Computed values

Crystal; Symmetry; Functional; Remark; E_form [eV atom⁻¹]; lab value
ZnMg4S5; R3m; vdW-DF2; -; -1.62; -
LiNbIrIn; F-43m; RPA@r²SCAN; doubtful: it includes the strain energy of another functional's geometry; -0.48; -
Sc4Ca3O9; R3; DFT (r2SCAN); -; -3.58; -
MgPt5P; P4/mmm; DFT-PBEsol; -; -0.60; -
Ti2MoGe2; P4/mbm; r²SCAN+D3(BJ)-ATM; -; -0.62; -
Al5Cu6Ta; Cmmm; hybrid DFT (HSE06); -; -0.12; -
germanium disulfide; P3_121; r²SCAN-L; doubtful: it includes the strain energy of another functional's geometry; -0.31; GeS2 (P21/c): formation enthalpy -125 kJ/mol (at 298 K, by fluorine bomb calorimetry)
Ga3AlN3P; R3m; SevenNet-l3i5+D3(BJ) (machine-learned potential); -; -0.51; -